Experimentally, unstrained Sb (R-3m) has a volume of 29.99 Å³/atom (78 K, diffraction). According to DFT (r2SCAN), rhombohedral Sb [R-3m] (uniaxial strain ε = -0.75% along [1-100]) has a volume of 31.4 Å³ per atom.
At the PET-OMat-S+D3(BJ) (machine-learned potential) level, Au2WS4 [P-42m] shows a volume of 24.3 Å³ per atom.
According to RPBE+D4, luzonite Ga3AlAs4 (under biaxial strain of +1.2% in the (001) plane) has a volume of 22.5 Å³ per atom.
At the SevenNet-0 (machine-learned potential) level, Ge2BiGa3S8 [C222] shows a volume of 21.4 Å³ per atom.